DFT results

formula	space group	case	theory	remark	result	observed
Sr$_2$ZrTiO$_6$	I4/m	uniaxially strained by +1% along [001], zero transverse strain	r2SCAN	-	lowest optical phonon frequency at Γ (imaginary shown as negative) 28.96 cm⁻¹; mean high-frequency relative permittivity 4.850; mean long-wavelength refractive index 2.202; extraordinary minus ordinary refractive index 0.008	-
Ba$_2$AlTaO$_6$	Fm$\bar{3}$m	starting from the C2/m structure	r²SCAN+D3(BJ)	-	bulk modulus 182 GPa	-
ZnCl$_2$	R$\bar{3}$m	under 1 GPa	PBE+D3(BJ)	without LO-TO splitting	ω$_{max}$(Γ) 262 cm⁻¹	-
CoF$_2$	P4$_2$/mnm	(001) plane strained biaxially by -4.5%, remaining dimensions unchanged	PBEsol	-	mean NN distance 1.916 Å; minimum first-shell coordination distance d$_{min}$ of F 1.916 Å; maximum first-shell F–neighbour separation r$_{max}$ 2.002 Å	-
CrNbAs$_2$Cl$_2$	P2/m	-	LDA	-	density of electronic states g(E) within roughly 0.4 eV on either side of the Fermi level 0.678 states/eV per atom; largest atomic spin magnetic moment 1.869 Bohr magnetons	-
TaPO	C2/m	-	PBEsol	-	mean radius of the first coordination shell around the phosphorus site 2.482 Å	-
V3C2F	P-4m2	-	PBE	-	lattice constant a 2.777 Å; c lattice constant 8.083 Å; volumetric mass density 5.216 g/cc; mean NN distance 2.104 Å; minimum first-shell coordination distance d$_{min}$ of V 2.057 Å; maximum first-shell V–neighbour separation r$_{max}$ 2.221 Å	-
Si$_3$GeO$_8$	P2	-	revPBE	-	hole effective mass (harmonic mean over directions) 1.055 mₑ	-
Y2AlN3	P-3m1	-	PBE	-	volumetric mass density 5.405 g/cc; mean NN distance 2.302 Å; lattice constant a 3.314 Å; c lattice constant 7.975 Å; mean distance between the yttrium site and the 6 closest atoms 2.392 Å	-
TiNiGe	Pnma	-	PBEsol	-	formation enthalpy -0.75 eV atom⁻¹	-
InGaS$_2$	-	isolated sheet, +1% uniaxial strain along the shortest lattice vector, other dimensions fixed	PBE	-	mean NN distance 2.400 Å; distance between the outermost atomic planes 4.966 Å; maximum first-shell Ga–neighbour separation r$_{max}$ 2.658 Å	-
Fe3AlH	Pm-3m	spins alternating (111) planes	PW91	-	calculated band gap 0.00 eV	-
InC	P6$_3$/mmc	-	CHGNet 0.3.0 (machine-learned potential)	-	lowest optical phonon frequency at Γ (imaginary shown as negative) -113.0 cm⁻¹	-
TaSi4CGe4	Cm	-	PET-MAD-S 1.6 (machine-learned potential)	-	V/N 19.3 Å3/atom	-
LiC	Immm	(010) plane strained biaxially by +3%, remaining dimensions unchanged	PBEsol	-	effective mass of electrons 0.62 mₑ	-
ZnCNi3	Pm-3m	-	PBE	-	density of electronic states g(E) within roughly 0.2 eV on either side of the Fermi level 0.840 states/eV per atom	-
Al$_2$AsP	R3m	-	PBEsol0	-	calculated band gap 2.69 eV	-
trigonal Te	P3$_1$21	uniaxial strain ∥ [1$\bar{1}$00]: +0.75%	PBEsol	-	lowest optical phonon frequency at Γ (imaginary shown as negative) 81.15 cm⁻¹	-
Sn$_2$Al	I4/mmm	uniaxially strained by -4.5% along [110], zero transverse strain	PBE	-	mean NN distance 2.989 Å; minimum first-shell coordination distance d$_{min}$ of Sn 2.989 Å; maximum first-shell Sn–neighbour separation r$_{max}$ 3.073 Å	-
hexagonal Gd$_2$O$_3$	-	uniaxial strain ∥ [1$\bar{1}$00]: -4.5%	r2SCAN	-	magnetic moment per atom 2.80 Bohr magnetons per atom	-
LuInGa$_2$O$_6$	P$\bar{3}$m1	-2% (0001) biaxial strain	PBEsol	-	lattice constant a 3.305 Å; c lattice constant 12.07 Å; volumetric mass density 7.638 g/cc; mean NN distance 1.983 Å; minimum first-shell coordination distance d$_{min}$ of Lu 2.178 Å; maximum first-shell Lu–neighbour separation r$_{max}$ 2.178 Å	-
CsCrP$_2$Se$_7$	C2	uniaxially strained by +1% along [100], zero transverse strain	PBEsol	-	calculated band gap 0.70 eV	-
PbSiCl6	P312	-	r2SCAN	doubtful	hole effective mass (harmonic mean over directions) 2.857 mₑ	-
AuAgSn2	P3m1	-	PET-OMat-S (machine-learned potential)	-	lowest optical phonon frequency at Γ (imaginary shown as negative) 25.51 cm⁻¹	-
AgGaTe2	I4/mcm	-	PET-MAD-S 1.6 (machine-learned potential)	-	V/N 26.8 Å3/atom	AgGaTe2 (I-42d): volume 29.51 Å³/atom (diffraction)
Y$_6$FeNi	Pmc2$_1$	-	PBE	-	lattice constant a 9.412 Å; lattice parameter b 6.325 Å; c lattice constant 7.000 Å	-
CdSiCS	P3m1	uniaxial strain ∥ [0001]: -0.5%	PBEsol	-	mean lateral strain ε$_{lat}$ 0.111 %	-
RbFeBr4	P4/mmm	-	HSE06	-	calculated band gap 1.80 eV	-
SbTaP2I2	P-6m2	-	r2SCAN	-	calculated band gap 0.00 eV	-
KBaTi$_2$O$_6$	P4/mmm	-	WC	doubtful: it includes the strain energy of another functional's geometry	formation enthalpy -2.89 eV atom⁻¹	-
TaNbC$_2$	P$\bar{6}$m2	under 3 GPa	PET-OMat-S (machine-learned potential)	-	V/N 11.2 Å3/atom	-
Si$_4$C$_3$Ge	P3m1	-	rev-vdW-DF2	-	V/N 13.4 Å3/atom	-